Calculated properties

Crystal; Space group; System; experimental value; Method; Remark; Formation energy [eV/atom]
tetragonal BaAg2O2; I4_1/amd; -; -; WC; -; -1.24
tetragonal Ca2Sc2O5; P4/mmm; -; -; SevenNet-0 (machine-learned potential); -; -3.14
hexagonal NaNbO2; P-6m2; -; -; DFT (r2SCAN); -; -2.40
Ta2Sn3Te10; P-3m1; -; -; DFT (LDA); doubtful: it includes the strain energy of another functional's geometry; -0.11
orthorhombic CdSn2Se3; Immm; -; -; hybrid DFT (HSE06); doubtful: it includes the strain energy of another functional's geometry; -0.45
hexagonal HfIrSn; P-62m; -; -; DFT (LDA); doubtful: it includes the strain energy of another functional's geometry; -0.73
tetragonal W2CoNi4Cu; P4/mmm; -; -; DFT (PBEsol); -; 0.18
L10 FePd; -; -; -; vdW-DF-cx; -; -0.03
hexagonal TiTe2; P6_3/mmc; -; TiTe2 (P-3m1): formation enthalpy = -50.9 kcal/mol, or -0.736 eV/atom; r2SCAN+D3(BJ); -; -0.72
monoclinic Sr2RuFeO6; C2/m; -; -; hybrid DFT (HSE06); doubtful: it includes the strain energy of another functional's geometry; -2.04
monoclinic TiS2; C2/m; -; TiS2 (P-3m1): formation enthalpy = -407 kJ/mol (powder, thermochemical tables of Kubaschewski et al.); DFT (LDA); doubtful: it includes the strain energy of another functional's geometry; -1.65
orthorhombic VNiAs; Pnma; -; -; DFT (LDA); doubtful: it includes the strain energy of another functional's geometry; -0.47
hexagonal CoGe; P6_3/mmc; input structure in space group P63/mmc; -; r2SCAN+rVV10; -; -0.03
cubic HfO2; -; -; HfO2 (phase not stated): formation enthalpy = -1113.7 kJ/mol; DFT (LDA); doubtful: it includes the strain energy of another functional's geometry; -3.85
Hf3S4SeTe; P3m1; -; -; r2SCAN+D3(BJ); -; -1.67
orthorhombic Co5Ni7; Cmmm; -; -; hybrid DFT (HSE06); -; -0.10
rhombohedral Sc3IrO6; R-3; -; -; DFT (r2SCAN); -; -3.06
orthorhombic UBi2; Pnma; -; UBi2 (P4/nmm): formation enthalpy = -102 kJ/mol (298 K); hybrid DFT (HSE06); doubtful: it includes the strain energy of another functional's geometry; -0.48
monoclinic Ga2Sc3N5; C2/m; -; -; SevenNet-l3i5 (machine-learned potential); -; -1.17
orthorhombic Ag2CdSnSe2Te2; Aem2; -; -; DFT (r2SCAN); -; -0.26
orthorhombic Rh2Sn3Pb; Fmm2; -; -; DFT (PBEsol); -; -0.36
VSn2Pt2Se10; P-3m1; -; -; SevenNet-0 (machine-learned potential); doubtful: it includes the strain energy of another functional's geometry; -0.40
monoclinic Ga2Al2PSb3; C2; -; -; DFT (PBEsol); -; -0.18
YPd2Al; P63/mmc; -; -; DFT (PBEsol); -; -0.94
rhombohedral B2Al5As4Sb3; R3m; -; -; DFT (PBEsol); -; 0.03
Al2Ga2SnO8; C2/m; -; -; vdW-DF2; doubtful: it includes the strain energy of another functional's geometry; -2.44
tetragonal Mg2AlO4; I4/mmm; -; -; vdW-DF; doubtful: it includes the strain energy of another functional's geometry; -2.50
monoclinic Zn2Sn2GeO8; C2/m; -; -; DFT (r2SCAN); -; -1.68
orthorhombic AuAg3; Pmm2; -; -; hybrid DFT (HSE06); doubtful: it includes the strain energy of another functional's geometry; -0.02
monoclinic Pd3Pt3Ge8; Pm; Pm-ordered, unlike-pair fraction 75%; -; DFT (r2SCAN); -; -0.32
tetragonal La2CdZnAs2O2; P-4m2; -; -; DFT (PBEsol); -; -1.87
tetragonal CoNi2Ge; P4/mmm; -; -; r2SCAN+rVV10; doubtful; -0.13